crystal; space group; system; measured; theory; remark; result
NbRuIrCo; #47; at a pressure of 1.5 GPa; -; r2SCAN; -; lowest optical phonon at the zone centre (negative if imaginary) 144.7 cm⁻¹
MoNb6Pd; I4/mmm; -; -; HSE06; -; lowest optical phonon at the zone centre (negative if imaginary) 126.5 cm⁻¹
Ti3Pt4; #139; -; -; HSE06; without LO-TO splitting; highest zone-center phonon frequency 290 cm⁻¹
Hf3TiPd2; P4mm; -; -; PBEsol; without LO-TO splitting; highest zone-center phonon frequency 259 cm⁻¹
In2Al2P3As; #115; +1.5% [110] uniaxial strain; -; PET-MAD-S 1.6 (machine-learned potential); -; volume 23.7 Å³ per atom
IrCuAl3; #107; -; -; HSE06; -; "elastic constant C33 155.1 GPa; elastic constant C44 24.66 GPa; Poisson's ratio (Hill average) 0.370; longitudinal speed of sound in a polycrystal 4.941 km/s; transverse speed of sound in a polycrystal 2.243 km/s; elastic Debye temperature 312.6 K"
barium tungstate; #11; -; -; r2SCAN; -; energy relative to the I41/a structure 74.43 meV/atom
Ga3AsSb2; #164; -; -; OFR2; -; calculated band gap 0.00 eV
ZrCoCuZn; #216; -; -; HSE06; -; "density of states within about 0.2 eV of the Fermi level 0.238 states/eV per atom; spin polarisation near the Fermi level 38.86 %; shear modulus (Hill average) 61.35 GPa; Young's modulus (Hill average) 157.8 GPa; elastic constant C11 174.1 GPa; elastic constant C12 97.78 GPa"
Pb2Cd3S3Te2; R3m; -; -; PBEsol; -; formation energy -0.38 eV per atom
anatase (titania); -; +2% biaxial strain parallel to (100); unstrained TiO2 (anatase, I41/amd): a = 3.784, c = 9.515 Å, density = 3.84 g/cm³ (specific gravity); r2SCAN; -; "lattice constant c 9.782 Å; density 3.769 g/cm³; mean distance to the nearest neighbour 1.936 Å; shortest distance from Ti to its first shell of neighbours 1.921 Å; longest distance from Ti to its first shell of neighbours 2.047 Å; strain normal to the (100) plane -1.605 %"
Hf3TiRu2Pt2Sb4; C2; -; -; SevenNet-l3i5 (machine-learned potential); -; bulk modulus 145 GPa
W2Nb4C5Si; #156; -; -; OFR2; -; density of states within about 0.4 eV of the Fermi level 0.545 states/eV per atom
TiSnS4; P3m1; -; -; LDA; doubtful: it includes the strain energy of another functional's geometry; formation energy -0.94 eV per atom
Mg4ZnCu3; #123; -; -; HSE06; doubtful: it includes the strain energy of another functional's geometry; formation energy -0.09 eV per atom
MgInZn2; Cmmm; -; -; LDA; -; "density of states within about 0.2 eV of the Fermi level 0.336 states/eV per atom; mean Fermi velocity 12.08 10⁵ m/s"
cubic perovskite strontium metasilicate; -; -; -; AFQMC; -; cohesive energy 5.986 eV/atom
SnSi6C; #6; -; -; PBEsol; -; volume 18.3 Å³ per atom
SnCdZnO3; #164; -; -; HISS; -; volume 12.7 Å³ per atom
AgAuInAlS2Se2; #5; -; -; LAK; -; mean electron effective mass 0.22 electron masses
Li2PbGeS3Se; #8; -; -; r2SCAN; -; volume 21.8 Å³ per atom
Cu2SiSe3; Imm2; at 2 GPa; -; PET-OMat-S (machine-learned potential); -; volume 20.7 Å³ per atom
LaPt4Pd; #187; -; -; r2SCAN; -; calculated band gap 0.00 eV
AgCuF6; #148; +2.4% biaxial strain parallel to (11-20); -; PBEsol+U; doubtful: a missing or small moment may come from starting with too little spin, or none; largest spin moment on one atom 0.001 μB